Compound; Symmetry; System; Method; Remark; Theoretical band gap [eV]; experiment
TaNb2P5; #36; -; HSE06; -; 0.00; -
2H-Si; -; +1.5% equibiaxial strain in (10-10); WC; doubtful: the gap is so narrow that the bands may be crossed or inverted; 0.13; unstrained Si (4-layer polytype, P63/mmc): band gap 1.2 eV (optical transmission)
SrCa3Rh6Zn2; #160; -; r2SCAN; -; 0.00; -
W2Ti2GeSi7; #99; -; HSE06; -; 0.00; -
TaVC2; #59; -; rSCAN; -; 0.00; -
La4O2Te3S; #8; -; HSE06; -; 1.21; -
InGaN2; #166; -; HSE06; -; 1.77; In0.5Ga0.5N (alloy, wurtzite, P63mc): band gap 1.75 eV (film, 295 K, optical absorption)
Sn2GeSi7; #44; -; HSE06; -; 0.67; -
GeSi3; P3m1; -; GFN1-xTB (tight binding); -; 0.40; -
ScZrCu6; #123; -; HSE06; -; 0.00; -
CuAl7; P-1; -; HSE06; -; 0.00; -
H8N2IBr; #99; -; DD-r²SCANH; -; 6.41; -
RuCu3Al4; #123; -; HSE06; -; 0.00; -
Ta2O5; Cmmm; +2.4% shear strain between [100] and [010]; PBEsol; -; 2.13; Ta2O5 (phase not stated): band gap 4.0 eV (n-type)
GaAl4N3As2; #160; -; LAK; -; 0.00; -
WPt2In; #123; -; PBEsol; -; 0.00; -
BaZnGa2Al; #119; uniaxial strain ε = -1% along [001]; HSE06; -; 0.00; -
Hf3NbN3; #160; -; HSE06; -; 0.00; -
MoNbS2Se2; Amm2; -; rVV10; -; 0.00; -
Pb3Sn3SeS5; #8; -0.75% equibiaxial strain in (100); r²SCANh; -; 1.03; -
Y3CuSnS7; #173; +3% biaxial strain in (0001), no Poisson relaxation; HSE12s; -; 2.75; -
PtSeBr2; #11; in the PtTeBr2 lattice; LDA; -; 0.92; -
LiCu6Ge; #187; -; HISS; -; 0.00; -
Li4MgZn3As4; #215; -; MN12-L; -; 1.34; -